Calculations on MgCdCo2O4 [Pm, #6] with PET-OMat-S (machine-learned potential) (remark: not the ground state; without LO-TO splitting) yield a highest optical phonon frequency at Γ of 517 1/cm.

With SevenNet-l3i5 (machine-learned potential), we obtain for HfCrSb2 [P-3m1, #164] (remark: not the ground state; without LO-TO splitting) a highest optical phonon frequency at Γ of 190 1/cm.

With GFN1-xTB (tight binding), we obtain for Si3Ge5 [Pmm2, #25] (+1.5% biaxial strain in the (100) plane) (remark: without LO-TO splitting) a highest optical phonon frequency at Γ of 377 1/cm.

With PET-MAD-S 1.6 (machine-learned potential), we obtain for C54 TiSi2 [Fddd] (at 6 GPa) (remark: without LO-TO splitting) a highest optical phonon frequency at Γ of 456 1/cm.

Calculations on Sc6BiSb [P-6m2, #187] with SevenNet-l3i5 (machine-learned potential) (remark: without LO-TO splitting) yield a highest optical phonon frequency at Γ of 206 1/cm.

Calculations on Sn3SiO8 [R-3] with vdW-DF-cx (remark: without LO-TO splitting) yield a highest optical phonon frequency at Γ of 699 1/cm.

Calculations on HfTiO4 [I-4m2, #119] (+0.8% biaxial strain in the (001) plane) with DFT (LDA) (remark: without LO-TO splitting) yield a highest optical phonon frequency at Γ of 684 1/cm.

With DFT-PBE, we obtain for FeTeS [Pmn2_1, #31] (+4.5% shear strain between [001] and [100]) (remark: without LO-TO splitting) a highest optical phonon frequency at Γ of 338 1/cm.

With MACE-MPA-0 (machine-learned potential), we obtain for WMoN2 [P3m1, #156] (remark: without LO-TO splitting) a highest optical phonon frequency at Γ of 539 1/cm.

With PET-OMat-S (machine-learned potential), we obtain for Fe5Co6Pt2Cu [P4mm] (remark: without LO-TO splitting) a highest optical phonon frequency at Γ of 277 1/cm.

Calculations on YSc2N3 [Immm, #71] (-0.5% uniaxial strain along [100]) with DFT-r2SCAN (remark: without LO-TO splitting) yield a highest optical phonon frequency at Γ of 560 1/cm.

Calculations on Bi3SbSeTe5 [Cm, #8] with PET-OMat-S+D3(BJ) (machine-learned potential) (remark: without LO-TO splitting) yield a highest optical phonon frequency at Γ of 159 1/cm.

With DFT-r2SCAN, we obtain for alpha-Ti [P6_3/mmc, #194] (-2.4% biaxial strain in the (0001) plane, other dimensions held) (remark: without LO-TO splitting) a highest optical phonon frequency at Γ of 198 1/cm.

Calculations on HgCdTe2 [P6_3mc, #186] with DFT-PBE (remark: without LO-TO splitting) yield a highest optical phonon frequency at Γ of 143 1/cm.

In experiments on Mg2SiO4 (spinel, Fd-3m), the highest zone-centre phonon is 837 cm⁻¹ (powder, micro-Raman). With MACE-MPA-0 (machine-learned potential), we obtain for Mg2SiO4 [P-3m1, #164] (remark: without LO-TO splitting) a highest optical phonon frequency at Γ of 916 1/cm.

With MACE-MPA-0+D3(BJ) (machine-learned potential), we obtain for Li2TaNbO6 [R-3, #148] (remark: without LO-TO splitting) a highest optical phonon frequency at Γ of 898 1/cm.